1. KCu3TiSe4 in P-43m: HSE06 hybrid DFT volume 25 Å³ per atom
2. Gd2SiI2 in P-3m1: r2SCAN meta-GGA volume 35 Å³ per atom
3. CaRh6B4 in P6/mmm: r2SCAN meta-GGA volume 14 Å³ per atom
4. SrFeTeO₆ in #5: r²SCAN+U volume 14 Å³ per atom
5. TiTaSi in #69: r2SCAN meta-GGA volume 16 Å³ per atom
6. ScGaO₃ in #12: r²SCANh volume 12 Å³ per atom
7. MgFeGaO4 in Imma: r²SCAN+U volume 11 Å³ per atom
8. Ga2GeTe in I-42d: r2SCAN meta-GGA volume 27 Å³ per atom
9. ThCr2Si2-type SrPd₂Sb₂ in #139: r2SCAN meta-GGA volume 24 Å³ per atom
10. cryolite-type sodium hexafluorogallate: r2SCAN meta-GGA volume 12 Å³ per atom
11. stannite Cu₂HgSiTe₄ in #121: HSE06 hybrid DFT volume 28 Å³ per atom
12. Cu3Mg(OH)6Cl2 in R-3m: r²SCAN+U volume 10 Å³ per atom [experimental value: Cu3Mg(OH)6Cl2 (P-3m1): volume 10.88 Å³/atom (293 K, diffraction)]
13. 9R-BaMnO3 in R-3m: r²SCAN+U volume 13 Å³ per atom [experimental value: volume 12.93 Å³/atom (diffraction)]
14. SiBrCl₂ in #12: r2SCAN meta-GGA volume 33 Å³ per atom
15. lanthanum monogermanide (LaGe) in #63: r2SCAN meta-GGA volume 27 Å³ per atom
16. AgCuAl2Se4 in I-42m: r2SCAN meta-GGA volume 23 Å³ per atom
17. hafnium mononitride (HfN) in #194: r2SCAN meta-GGA volume 12 Å³ per atom [experimental value: HfN (Fm-3m): volume 11.53 Å³/atom (diffraction)]
18. Ni₂PdSi₄ in #166: r2SCAN meta-GGA volume 14 Å³ per atom
19. CuRuO₄ in #30: r2SCAN meta-GGA volume 10 Å³ per atom
20. Th₂Ta₃Si₄ in #14: r2SCAN meta-GGA volume 19 Å³ per atom
21. Ga₄SnO₈ in #12: r²SCAN+rVV10 volume 11 Å³ per atom
22. GaGe₂Sb in #160: r2SCAN meta-GGA volume 26 Å³ per atom
23. Ca₃In₄O₉ in #35: HSE06 hybrid DFT volume 16 Å³ per atom
24. Nb₂PtTe₆ in #12: optB86b-vdW volume 26 Å³ per atom